First-principles data

AsB2Sb (R3m), under uniaxial strain of -2% in the [0001] direction
functional: optB88-vdW
mean atomic volume: 16.1 Å3/atom

GeHfN8Si4 (Pm), (001) plane strained biaxially by -2.4%
functional: SevenNet-l3i5 (machine-learned potential)
mean atomic volume: 11.6 Å3/atom

kesterite-type Cu2Se4SnZn, (001) plane strained biaxially by +2%
functional: PBEsol
mean atomic volume: 23.3 Å3/atom
observed: unstrained Cu2Se4SnZn (I-42m): volume 22.93 Å³/atom (diffraction)

wurtzite AlAs
functional: GFN1-xTB (tight binding)
mean atomic volume: 21.7 Å3/atom
observed: AlAs (F-43m): volume 22.67 Å³/atom (diffraction)